DFT results

1. orthorhombic AuCuSn8 (space group No. 21), (100) in-plane biaxial strain of -1.2%: SevenNet-l3i5 (machine-learned potential) average volume per atom 25 A^3/atom
2. cubic Na2LiTlF6 (space group No. 225): PET-OMAD-S (machine-learned potential) average volume per atom 14 A^3/atom
3. rhombohedral MgAl (space group No. 166), uniaxially strained by -1% along [1-100]: PBE near-Fermi-level density of states (DOS, window half-width ≈ 0.2 eV) 0.392 states/eV per atom, average band velocity magnitude at EF 12.46 10⁵ m/s, E_strain 0.328 meV/atom, uniaxial stress (tension positive) -0.652 GPa
4. cubic perovskite NaMoO3: PBEsol (remark: doubtful) near-Fermi-level density of states (DOS, window half-width ≈ 0.2 eV) 0.198 states/eV per atom
5. In3Te4 (space group Fd-3m): MACE-MPA-0 (machine-learned potential) isotropic shear modulus μ (Hill approximation) 9.42 GPa, E_Hill 26.18 GPa, C11 45.95 GPa, C12 36.11 GPa, C44 14.53 GPa, Voigt-Reuss-Hill Poisson ratio ν_VRH 0.389
6. PtS (space group P42/mmc): HSE06 calculated electronic band gap 1.7 eV [measured: optical gap 0.8 eV (300 K, direct)]
7. CdAlGaTe4 (space group I-4): LAK effective mass of electrons 0.57 mₑ
8. Ag3Cu3Bi2 (space group Pmm2), +3% biaxial strain in the (001) plane: PBE maximum first-shell bond length around silver 3.161 Å, lattice strain Δd/d0 of the (001) planes -5.325 %
9. Co3Ni3PdZn (space group P4mm), -1.5% biaxial strain in the (110) plane: PBEsol magnetic moment 0.9 Bohr magnetons per atom
10. alpha-Ti (space group P63/mmc), +4.5% uniaxial strain along [11-20]: PBEsol average volume per atom 17 A^3/atom [measured: unstrained Ti (P63/mmc): volume 17.66 Å³/atom (diffraction)]
11. L11 CoPt, uniaxially strained by -4.5% along [0001]: PBEsol average Poisson strain 1.274 %
12. monoclinic Hg2CdTe3 (space group No. 5), (001) in-plane biaxial strain of +1.2%: HSE06@PBE calculated electronic band gap 1.2 eV
13. tetragonal magnesium chloride (space group No. 136): PBE effective mass of electrons 0.36 mₑ
14. orthorhombic Hf3TiO8 (space group No. 71), +3% strain along the [100] axis, no transverse cell relaxation: PBEsol harmonic mean of the directional hole effective masses 1.905 mₑ, uniaxial stress (tension positive) 13.53 GPa
15. monoclinic In2Al2As2SbP (space group No. 6), (100) in-plane biaxial strain of +2%: r2SCAN calculated electronic band gap 0.7 eV
16. double perovskite Cs2AgInF6: PBEsol ρ 5.465 g/cc, mean distance to the closest neighbouring atom 2.345 Å, length of lattice vector a 9.013 Å, average of the 6 shortest interatomic distances from the In site 2.094 Å
17. ZB indium phosphide, uniaxially strained by +0.8% along [001]: PET-OMat-S+D3(BJ) (machine-learned potential) average volume per atom 26 A^3/atom [measured: unstrained InP (F-43m): volume 25.03 Å³/atom (diffraction)]
18. IrCu2Al6 (space group P2/m), at 12 GPa: r2SCAN maximum first-shell bond length around aluminum 2.899 Å, (V − V0)/V0 -8.234 %
19. Sn2SiGeO8 (space group P1), +1.6% biaxial strain in the (010) plane: PBE0 calculated electronic band gap 5.0 eV
20. YAlO3 (space group R-3c): PBEsol lowest q = 0 optical phonon frequency ν_opt (minus sign if imaginary) 12.47 cm^-1, orientationally averaged electronic relative permittivity εr,∞ 4.278, mean long-wavelength refractive index 2.068, birefringence Δn (ne − no) -0.048 [measured: YAlO3 (Pnma): refractive index 1.938 (at 589 nm), size of the birefringence 0.017 (single crystal, at 589 nm); YAlO3 (orthorhombic distorted perovskite (Pbnm), Pnma): electronic permittivity 3.625 (single crystal, along b, 300 K, spectroscopic ellipsometry)]
21. tetragonal ZrMoC2 (space group No. 123): PET-MAD-S 1.6 (machine-learned potential) bulk elastic modulus 253 GPa
22. TlSe-type InTlTe2: PET-MAD-S 1.6 (machine-learned potential) isotropic shear modulus μ (Hill approximation) 11.25 GPa, E_Hill 28.62 GPa, C11 32.64 GPa, C12 14.45 GPa, C13 11.58 GPa, C33 49.42 GPa
23. hexagonal Ge3C (space group No. 187): GFN1-xTB (tight binding) isotropic shear modulus μ (Hill approximation) 18.58 GPa, E_Hill 51.47 GPa, C11 82.54 GPa, C12 67.79 GPa, C13 51.17 GPa, C33 197.5 GPa
24. wurtzite cadmium selenide: LDA (VWN) calculated minimum direct band gap 0.261 eV [measured: band gap 1.8 eV (hexagonal)]
25. H2NiO2 (space group P-3m1), at 0.5 GPa: r²SCAN+rVV10 lowest q = 0 optical phonon frequency ν_opt (minus sign if imaginary) 335.3 cm^-1
26. trigonal TaCrMoC3 (space group No. 156), (0001) in-plane biaxial strain of +2%: PBEsol calculated electronic band gap 0.0 eV
27. delta-H3AlO3, (001) in-plane biaxial strain of -1%: PBE calculated minimum direct band gap 5.879 eV
28. orthorhombic Li5PS4Cl2 (space group No. 38), +1.5% strain along the [010] axis, no transverse cell relaxation: TPSS (remark: doubtful) harmonic mean of the directional hole effective masses 1.506 mₑ
29. rhombohedral TiTaSi2 (space group No. 166): PBE near-Fermi-level density of states (DOS, window half-width ≈ 0.2 eV) 0.623 states/eV per atom, average band velocity magnitude at EF 3.943 10⁵ m/s
30. trigonal GaAl2B3N6 (space group No. 156): SevenNet-l3i5 (machine-learned potential) isotropic shear modulus μ (Hill approximation) 66.64 GPa, E_Hill 181.8 GPa, C11 296.3 GPa, C12 238.3 GPa, C13 106.6 GPa, C33 521.2 GPa
31. orthorhombic MgCdZn2O4 (space group No. 38): PBEsol+D3 average volume per atom 13 A^3/atom
32. rhombohedral Mn2Ag4GaSi (space group No. 166): PBE heat of formation 0.2 eV per atom